ordered Hf₀.₅Zr₀.₅F₄ [C222] / PET-MAD-S 1.6+D3(BJ) (machine-learned potential) (remark: without LO-TO splitting) / ω_max(Γ): 570 1/cm
AuSn₂ [Fm3̄m] / PET-MAD-S 1.6 (machine-learned potential) / volume: 25.5 Å^3/atom [expt.: AuSn2 (Pbca): volume = 23.88 Å³/atom (diffraction)]
2H-SiC [P63mc], +1.5% biaxial strain in the (0001) plane / DFT (PBE) / effective mass of electrons: 0.37 m_e [expt.: unstrained SiC (α, wurtzite, P63mc): electron mass = 0.6 m_e]
YIn₂Ga₉N₁₂ [P1], +3% (010) biaxial strain / DFT (PBE) / lattice parameter a: 6.512 Å / b: 6.623 Å / cell parameter along the c axis: 8.796 Å / calculated density: 5.736 g/cc / average nearest-neighbor distance ⟨dNN⟩: 2.006 Å / minimum first-shell coordination distance d_min of In: 2.128 Å
Bi₂RuScO₆ [R3] / MACE-MPA-0 (machine-learned potential) / volume: 13.5 Å^3/atom
Mg₂Cd₂O₃S [P4/mmm] / DFT (PBEsol) / volume: 13.5 Å^3/atom
LiGeTaO₅ [C2/c], +1.2% [010] uniaxial strain / DFT (PBEsol) / volume: 12.7 Å^3/atom [expt.: unstrained LiGeTaO5 (C2/c): volume = 12.59 Å³/atom (diffraction)]
sigma-Ta₂Al [P4₂/mnm], pressure: 5 GPa / DFT (PBEsol) / DOS within ~0.4 eV of EF: 0.609 states/eV per atom
SrPd₂As₂ [I4/mmm], pressure: 4 GPa / r2SCAN meta-GGA / lowest optical-branch frequency at the BZ center (negative for an imaginary mode): 46.86 1/cm
Cu₂AsBr [R3m] / MACE-MPA-0 (machine-learned potential) (remark: doubtful: it relaxed to a cell whose proportions differ from the given one's by over 8%) / lowest optical-branch frequency at the BZ center (negative for an imaginary mode): 33.52 1/cm
Zn₃SeTe₂ [P3m1] / DFT (PBEsol) / volume: 26.0 Å^3/atom
SnSc₂Se₂Te₂, nanosheet / rVV10 (remark: doubtful) / valence band maximum below the vacuum level: 5.17 eV
Hg₂PCl [R3m] / DFT (PBEsol) / volume: 27.8 Å^3/atom
Si₃C [P2₁/m] / vdW-DF-cx (remark: doubtful: it includes the strain energy of another functional's geometry) / heat of formation: 0.63 eV atom⁻¹
CsTlF₂ [P4/mmm] / DFT (PBE) / effective mass of electrons: 0.48 m_e
ScTa₃Fe₈ [P3m1], FM state / DFT (PBE) / heat of formation: -0.20 eV atom⁻¹
MgFe₄As₁₀ [R3m] / DFT (PBE) / net spin moment: 0.44 μB/atom
TiMo₃ [R3̄m] / DFT (PBEsol) / compression modulus: 236 GPa
ordered Hf₀.₂₅Zr₀.₅Ti₀.₂₅O₂ [C222], +2% (001) biaxial strain / r2SCAN meta-GGA / theoretical Eg (direct): 3.463 eV
ordered MgSn₀.₅Si₀.₅O₃ [R3] / r2SCAN meta-GGA / theoretical VBM–CBM gap: 4.27 eV
CuAu-type NiPt / DFT (PBE) / net spin moment: 0.49 μB/atom [expt.: Ni0.5Pt0.5 (alloy, Fm-3m): saturation moment per atom = 0.22 μB (average moment per atom)]
ordered MoS₀.₂₅Se₀.₂₅Te₁.₅, nanosheet / r2SCAN+D3(BJ) / DOS within ~0.2 eV of EF: 0.287 states/eV per atom
KF [Fm-3m], +2% uniaxial strain along [001] / GW (G0W0 from LDA) / theoretical VBM–CBM gap: 10.12 eV [expt.: unstrained KF (rocksalt, Fm-3m): band gap = 10.7 eV]
Sb₂Te₃ (diantimony tritelluride), nanosheet / DFT-LDA / valence band maximum below the vacuum level: 4.98 eV
Ga3AlAs3Sb [P3m1], +2.4% biaxial strain in the (10-10) plane, other dimensions held / DFT (PBEsol) / average nearest-neighbor distance ⟨dNN⟩: 2.523 Å / minimum first-shell coordination distance d_min of Ga: 2.507 Å / first-shell Ga bond distance (max.): 2.704 Å
HfSnS3O [Cm], +2.4% uniaxial strain along [010] / r2SCAN meta-GGA / mh* (harmonic average over directions): 1.159 m_e / strain energy: 4.900 meV/atom / σ_uniaxial (tensile > 0): 3.176 GPa
ordered Li₄Si₀.₅Ge₀.₅O₄ [Amm2] / DFT (PBE) / lattice parameter a: 6.023 Å / b: 7.736 Å / cell parameter along the c axis: 7.372 Å / calculated density: 2.748 g/cc / average nearest-neighbor distance ⟨dNN⟩: 1.823 Å
Pb2BiTaO6 [P4/mmm] / DFT (PBEsol) / calculated density: 9.988 g/cc / average nearest-neighbor distance ⟨dNN⟩: 2.223 Å / lattice parameter a: 4.206 Å / cell parameter along the c axis: 8.463 Å / mean Ta-site bond distance (CN = 2): 1.932 Å
PbSnS₂, nanosheet / DFT (PBE) (remark: doubtful) / valence band maximum below the vacuum level: 4.76 eV
Cs2Pb2Cl3Br3 [P-4m2] / rSCAN (remark: doubtful: it includes the strain energy of another functional's geometry) / relative energy vs. Pmmm ordering: 6.901 meV/atom
In₃Sn₂ [Fmmm] / LAK (remark: doubtful: it includes the strain energy of another functional's geometry) / heat of formation: 0.21 eV atom⁻¹
Ba₂BiTaO₆ [R3̄] / DFT (PBEsol) / effective mass of electrons: 0.47 m_e